LuCo3B2 (P6/mmm) by r2SCAN meta-GGA => atomic volume 10.4 Å^3/atom; vs observed: volume = 10.77 Å³/atom (diffraction)